Calculations on a neutral aluminum vacancy (site 2 of 2) in β-aluminium trifluoride (24-atom cell, F-rich) with SevenNet-l3i5 (machine-learned potential) yield a formation energy E_f of 2.93 eV.
Calculations on hafnium(IV) oxide (Pbca) with PET-OMAD-S (machine-learned potential) yield a V/N of 11.4 Å³ per atom. When it is measured, the volume is 11.04 Å³/atom (diffraction).
Calculations on Ge substituting for Sb in YPtSb (F-43m) (12.5% Ge) with AM05 yield a calculated widest gap in the density of states around EF of 0.623 eV and a calculated HOMO-LUMO gap of 0.000 eV. When undoped YPtSb (F-43m) is measured, the band gap is 0.16 eV (high-temperature resistivity).
With r2SCAN+rVV10, we obtain for a neutral tungsten vacancy (next to 6 S) in WSTe (P-6m2) (36-atom cell) (remark: doubtful: the moment doesn't fit the electron count, so bands are partly filled on this k-mesh) a total magnetic moment per cell of 0.526 μB and a largest single-site spin moment (m_max) of 0.085 μB.
With optB88-vdW, we obtain for ruthenium diboride (Pmmn) a density of states within about 0.2 eV of the Fermi energy of 0.213 states/eV per atom.
With PBEsol, we obtain for a neutral scandium vacancy (site 2 of 2) in ordered Sc0.6Al0.4N (R-3m) (40-atom cell) (remark: doubtful) a total magnetic moment per cell of 0.304 μB and a largest single-site spin moment (m_max) of 0.035 μB.
Calculations on the In3P2Sb(100) surface (I-4m2) (8.6 Å film) with PET-OMat-S (machine-learned potential) yield a γ_surf of 0.44 J m⁻².
Calculations on the ordered Ga0.6Al0.4As0.2Sb0.8(010) surface (Cm) (8.6 Å film) with SCAN yield an E_vac − E_CBM of 4.08 eV.
With vdW-DF-C09, we obtain for the ordered SnSi1.5Ge1.5C(11-20) surface (R3m) (5.6 Å film) (remark: doubtful: it includes the strain energy of another functional's geometry) a γ_surf of 0.73 J m⁻².
With rSCAN, we obtain for CoTc (P4/mmm) a ρλ along the c-axis of 6.197 10⁻¹⁶ Ω m².
Calculations on a neutral zirconium vacancy in ordered Zr0.5Ti0.5S2 (P-3m1) (under +1% of biaxial strain in the (0001) plane, 24-atom cell) with rev-vdW-DF2 (remark: doubtful) yield a total magnetic moment per cell of 1.908 μB and a largest single-site spin moment (m_max) of 0.190 μB.
With PBEsol, we obtain for the magnesium metasilicate(100) surface (C2/m) (18.8 Å film) (remark: doubtful: it includes the strain energy of another functional's geometry) a γ_surf of 0.28 J m⁻².
Calculations on the L12 Ni3Fe(111) surface (Pm-3m) (8.1 Å film) with PBEsol yield a total magnetic moment per atom of 1.18 Bohr magnetons per atom.
With PBEsol, we obtain for PdNiGe2 (P21/m) a V/N of 14.5 Å³ per atom.
Calculations on the PtSeTe(11-20) surface (P3m1) (9.8 Å film) with PBEsol yield an average nearest-neighbor distance of 2.496 Å, a slab thickness between the outermost nuclei of 7.504 Å and a smallest interatomic separation of 2.429 Å.
Calculations on the corundum-type diindium trioxide(0001) surface (R-3c) (4.9 Å film) with PBE yield a γ_surf of 1.06 J m⁻².
Calculations on copper on the zinc site (site 2 of 5) in CdZn5O6 (P3m1) (1 in 15) with PBE yield a calculated HOMO-LUMO gap of 0.000 eV.
With r2SCAN, we obtain for a neutral tin vacancy (site 2 of 2) in Sn2Si4C5Ge (P3m1) (36-atom cell) an average outward displacement of the defect's nearest neighbors of 0.093 Å and a largest displacement of a host atom of 0.557 Å.
With PBE, we obtain for YIn2N3 (Immm) a formation enthalpy of -0.36 eV per atom.
Calculations on the ScNbC2(11-20) surface (R-3m) (9.5 Å film) with PET-MAD-S 1.6 (machine-learned potential) yield a γ_surf of 3.02 J m⁻².
With PBE, we obtain for the (001) surface of AgP2 (P21/c) (14.2 Å film) a calculated bandgap of 0.24 eV.
With PET-OMat-S (machine-learned potential), we obtain for ordered SnGe0.5Si3.5C (Cm) a V/N of 18.8 Å³ per atom.
Calculations on In2Ga2Al2Sb5As (Pm) with r2SCAN yield a mean separation ⟨d⟩ between arsenic and its 4 closest neighbors of 2.574 Å and a mean separation ⟨d⟩ between antimony and its 4 closest neighbors of 2.718 Å.
Calculations on WZrTe4 (Pmn21) with PBE+D3(BJ) yield a density of states within about 0.4 eV of the Fermi energy of 0.512 states/eV per atom.
With PBE, we obtain for the Zn3SSeTe(010) surface (Cm) (6.1 Å film) a γ_surf of 0.30 J m⁻².
Calculations on Na2CoFeF6 (C2/m) with PBE yield a smallest interatomic separation of 2.000 Å.
Calculations on Sr2TiNbO6 (I4/m) with AM05 yield a V/N of 12.5 Å³ per atom.
With PBE, we obtain for nitrogen on the carbon site in YTaC2 (R-3m) (1 in 14) a substitutional energy of -2.11 eV.
Calculations on Si4GeC3 (P-43m) with PBEsol (remark: doubtful) yield a density of states within about 0.4 eV of the Fermi energy of 0.124 states/eV per atom.
Calculations on bismuth on the cadmium site in defect chalcopyrite cadmium aluminum selenide (I-4) (1 in 5) with HSE06@PBE yield a calculated widest gap in the density of states around EF of 1.714 eV, a calculated HOMO-LUMO gap of 0.708 eV, a total magnetic moment per cell of 1 μB and a largest single-site spin moment (m_max) of 0.213 μB. When undoped CdAl2Se4 (I-4) is measured, the band gap is 3.08 eV (13 K, optical energy gap).
With PET-MAD-S 1.6 (machine-learned potential), we obtain for the (11-20) surface of CdHgBe2S4 (P3m1) (7.5 Å film) a γ_surf of 0.12 J m⁻².
With PBE+D3(BJ), we obtain for a two-dimensional crystal of ordered W0.75Mo0.25S1.5Se0.5 (Cm) (1 layer) (remark: doubtful) an IP of 5.78 eV.